Crystal, Space group, Case, Theory, Remark, Result, measured
Ge6SSe4Te, P1, "neutral Te interstitial, 24-atom cell, from the pure elements", GGA-PBEsol, -, defect formation energy 2.42 eV, -
BSe, -, "Ga incorporated on the B sublattice (Ga_{B}) in a sheet, 1 in every 32 substituted", PBEsol+D3, doubtful: it includes the strain energy of another functional's geometry, substitution energy 0.38 eV, -
tetragonal ScNi2Ge2(100), "I4/mmm, #139", 3.9 Å thick film, HSE, doubtful: it includes the strain energy of another functional's geometry, surface energy 1.43 J/m², -
AgBGeO4, I-4, -, LAK, doubtful: it includes the strain energy of another functional's geometry, energy of formation -1.78 eV per atom, -
monoclinic Mn2SnS6, "C2/m, #12", "neutral missing S atom (v_{S}) (next to 1 Mn and 2 Sn), supercell of 27 atoms", HISS, -, calculated gap between filled and empty levels 0.143 eV; net spin moment of the cell 18 μB; largest spin moment on one atom 3.940 μB, -
Cu3V2O8, P21/c, -, HSE, not the ground state; doubtful, calculated widest gap near the Fermi level 2.583 eV, "Cu3V2O8 (phase not stated): band gap = 2.0 eV (n-type, approximate)"
trigonal Hf9Zr6PSe20Te9, "P31m, #157", -, HSE06+D3(BJ), -, density of states within about 0.4 eV of the Fermi level 0.090 states/eV per atom, -
tetragonal NiCu3(100), "I4/mmm, #139", 5.3 Å thick film, MEAM (force field), -, surface energy 1.46 J/m², -
BeAg2SnS4, I-4, "(100) surface, 11.3 Å film", HSE, -, calculated smallest direct gap 2.499 eV, -
YAuCuSi2, -, "(100) film, about 10 Å thick, with Ag for the outermost Au", r²SCAN, -, work function 4.21 eV, -
cubic Mo3Ir, "Pm-3n, #223", "Pd incorporated on the Mo sublattice (Pd_{Mo}), 1 in every 24 substituted", PET-OMAD-S (machine-learned potential), -, substitution energy 0.52 eV, -
rhombohedral Y2PTe, "R3m, #160", "La incorporated on the Y sublattice (La_{Y}) (3-fold site), 1 in every 14 substituted", r²SCAN+SOC, doubtful: it includes the strain energy of another functional's geometry, substitution energy 0.09 eV, -
hexagonal BaCeN2(11-20), "P63/mmc, #194", 7.3 Å thick film, HISS, -, ionization potential 2.47 eV, -
monoclinic Ca2Hf3O8(100), "C2/m, #12", 10.5 Å thick film, DFT-LDA, doubtful: it includes the strain energy of another functional's geometry, surface energy 0.84 J/m², -
orthorhombic Zr3CAs, "Cmcm, #63", "Al incorporated on the As sublattice (Al_{As}), 1 in every 6 substituted", r²SCAN, -, lattice constant a 3.516 Å; lattice constant b 11.26 Å; lattice constant c 8.807 Å; mean distance from the doped site to its 8 nearest neighbours 2.871 Å; change in volume per atom 0.792 %, -
Mn2Cr3WB8, C2, -, BEEF-vdW, doubtful: it includes the strain energy of another functional's geometry, energy of mixing from MnCr2B4 and MnW2B4 in the Immm structure 7.310 meV/atom, -
Na2ScTlCl6, R3, "neutral Sc-on-Tl antisite, 40-atom cell, from the pure elements", PET-OMat-S (machine-learned potential), -, defect formation energy 0.42 eV, -
rhombohedral Sb4Te3(11-20), "R-3m, #166", 8.6 Å thick film, BEEF-vdW, -, ionization potential 4.71 eV, -
tetragonal HfPtPdCu, "I-4m2, #119", "neutral antisite Pd on the Pt sublattice (Pd_{Pt}), relative to the pure elements, supercell of 32 atoms", PET-OMat-S (machine-learned potential), -, defect formation energy 0.51 eV, -
W3Mo3Al2, Pmm2, -, HSE, -, calculated band gap 0.00 eV, -
LiC12, P6/mmm, -, r²SCAN+D3(BJ), -, density of states within about 0.4 eV of the Fermi level 0.122 states/eV per atom, -
Co3PtAl4, R3, -, GGA-PBEsol, -, bulk modulus 176 GPa, -
SrPtAu11, P-1, "Cu substituting for Au (next to 11 Au, 1 Pt and 1 Sr), 1 in 22", r²SCAN, -, lattice constant a 5.668 Å; lattice constant b 7.155 Å; lattice constant c 7.238 Å; change in volume per atom -0.378 %, -
orthorhombic FeCo4Pd5, "Pmmm, #47", -, EAM (force field), -, volume 13.2 Å³ per atom, -
orthorhombic Mg2RhNiSb2(010), "Ibam, #72", 6.2 Å thick film, GGA-PBEsol, -, surface energy 0.70 J/m², -
Na4Lu4SeS7, R3m, -, N12, -, hole mass (harmonic mean over directions) 0.532 m_e, -
NbW3Pt2Al6, R3m, -, r²SCAN, -, volume 14.9 Å³ per atom, -
SrRu2O6, P-31m, "Os substituting for Ru, 1 in 6", HSE, -, calculated widest gap near the Fermi level 1.736 eV; calculated gap between filled and empty levels 1.736 eV; net spin moment of the cell 0.000 μB; largest spin moment on one atom 1.743 μB, "undoped SrRu2O6 (P-31m): band gap = 0.4 eV (single crystal, 10 K, Ru L3 RIXS)"
SnGe5, P63mc, "As substituting for Ge (site 4 of 5), 1 in 40", r²SCAN+rVV10, doubtful, net spin moment of the cell 0.000 μB; largest spin moment on one atom 0.000 μB, -
rhombohedral Sc5Hf3N8, "R-3m, #166", -, r²SCAN, -, density of states within about 0.4 eV of the Fermi level 0.188 states/eV per atom, -
HfVS2Se2, -, "Bi substituting for V in a sheet, 1 in 6", r²SCAN, -, density of states within about 0.4 eV of the Fermi level 0.362 states/eV per atom; spin polarisation near the Fermi level 73.56 %; net spin moment of the cell 4.116 μB; largest spin moment on one atom 1.283 μB, -
monoclinic Ge3As2P, "C2/m, #12", "two-dimensional crystal, 1L", HSE06+D3(BJ), -, mean electron mass 0.25 electron masses, -